Task: estimate the HSE06 result for Hg2STe (space group P-4m2) (+3% biaxial strain in the (001) plane).
Answer: E(ε) − E(0) 7.321 meV/atom and mean in-plane stress σ∥ (positive = tensile) 1.247 GPa

In the lab, BaTe (Fm-3m) at ambient pressure shows a volume of 42.62 Å³/atom (diffraction).
Q: What does r2SCANh give for barium telluride (space group Pm-3m) (at 6 GPa)?
A: The atomic volume is 33.4 Å³/atom.

Task: estimate the PBEsol result for Zr3IrRh2Zn3 (space group P-62m).
Answer: calculated energy gap 0.00 eV

Task: estimate the PET-OMat-S (machine-learned potential) result for Ca2Sn4Se5S (space group Cmmm).
Answer: Hill shear modulus 25.08 GPa, modulus of elasticity (Hill average) 64.32 GPa, max. Γ phonon freq. (computed cell) 186.1 cm⁻¹, enthalpy of mixing ΔH_mix from the I4/mmm end members CaSn2S3 and CaSn2Se3 0.949 meV/atom, Voigt-Reuss-Hill Poisson ratio ν_VRH 0.282 and vL (polycrystal) 4.065 km s⁻¹

Task: estimate the r2SCAN result for Hf2V2CN3 (space group Cmmm).
Answer: atomic volume 10.5 Å³/atom

Q: What does PBEsol give for Sc3CoPt2 (space group P4/mmm)?
A: The N(E) within ~0.4 eV of EF is 0.595 states/eV per atom, the spin polarisation near the Fermi level is 0.68 %, the max. Γ phonon freq. (computed cell) is 295.3 cm⁻¹ and the largest local magnetic moment (spin contribution) is 0.714 μ_B.

Q: What does rev-vdW-DF2 give for HfRhPdCu (space group Pmmm)?
A: The calculated energy gap is 0.00 eV.

Q: What does r2SCAN give for digallium pentatelluride (space group I4/m) (+2.4% uniaxial strain along [001], other dimensions held)?
A: The mean nearest-neighbour distance is 2.718 Å, the minimum first-shell distance around Te is 2.664 Å and the longest center-to-vertex distance in the Te coordination polyhedron is 3.042 Å.